At the PBEsol level, MgCu2-type ThRu2 (ε_biax = +2% in the (001) plane, all other strains zero) (remark: without LO-TO splitting) shows an ω_max(Γ) of 225 1/cm. According to PET-MAD-S 1.6 (machine-learned potential), monoclinic HgZn4S3Se2 in Cm (remark: without LO-TO splitting) has an ω_max(Γ) of 329 1/cm. At the PBE level, tetragonal ordered InAs0.5Sb0.5 in P-4m2 (remark: without LO-TO splitting) shows an ω_max(Γ) of 185 1/cm. According to PET-OMat-S+D3(BJ) (machine-learned potential), a 2D sheet of Bi2Te3 (biaxial strain ε_∥ = +1%) (remark: without LO-TO splitting) has an ω_max(Γ) of 143 1/cm. At the r2SCAN level, rock-salt NbC in Fm-3m (remark: without LO-TO splitting) shows an ω_max(Γ) of 500 1/cm. Measurements on NbC (Fm-3m) find a zone-centre TO phonon of 17 THz (zone-centre optical mode, TO and LO not distinguished). According to LDA, trigonal YF3 in P-3m1 (under an applied pressure of 12 GPa) (remark: without LO-TO splitting) has an ω_max(Γ) of 538 1/cm. In the lab, YF3 (Pnma) at ambient pressure shows a highest zone-centre phonon of 514 cm⁻¹ (295 K, polarized Raman). According to rigid-ion Morse (force field), cubic Ba7CaZr8O24 in Pm-3m (remark: without LO-TO splitting) has an ω_max(Γ) of 943 1/cm. At the SevenNet-0 (machine-learned potential) level, monoclinic RuNiGe2 in P21 (remark: without LO-TO splitting) shows an ω_max(Γ) of 257 1/cm. At the r2SCAN level, tetragonal Pb2CGe in P-4m2 (remark: without LO-TO splitting) shows an ω_max(Γ) of 431 1/cm. At the PBE level, monoclinic Pb2ZrHfO6 in Cm (remark: without LO-TO splitting) shows an ω_max(Γ) of 696 1/cm. According to PBEsol, orthorhombic ordered Ga0.25Al0.75As in Amm2 ((100) plane strained biaxially by +2.4%) (remark: without LO-TO splitting) has an ω_max(Γ) of 365 1/cm. According to PET-OMat-S (machine-learned potential), HfMoCN in P3m1 (remark: without LO-TO splitting) has an ω_max(Γ) of 728 1/cm. According to PBE, hexagonal In2GaAlO6 in P-6m2 ((0001) plane strained biaxially by -1.5%) (remark: without LO-TO splitting) has an ω_max(Γ) of 686 1/cm. At the rigid-ion Morse (force field) level, rhombohedral ordered Mg0.5Zn0.5O in R-3m ((0001) plane strained biaxially by -1%) (remark: without LO-TO splitting) shows an ω_max(Γ) of 717 1/cm. At the rigid-ion Morse (force field) level, cubic SrTiO3 in Pm-3m (applied [110]–[001] shear of +0.75%) (remark: without LO-TO splitting) shows an ω_max(Γ) of 694 1/cm. Measurements on unstrained SrTiO3 (cubic perovskite, Pm-3m) find a highest zone-centre phonon of 546 cm⁻¹ (earlier experimental reports). At the PBE level, ε-In2S3 (remark: without LO-TO splitting) shows an ω_max(Γ) of 317 1/cm. Experimentally, In2S3 (beta, I41/amd) has a highest zone-centre phonon of 368 cm⁻¹ (300 K, Raman).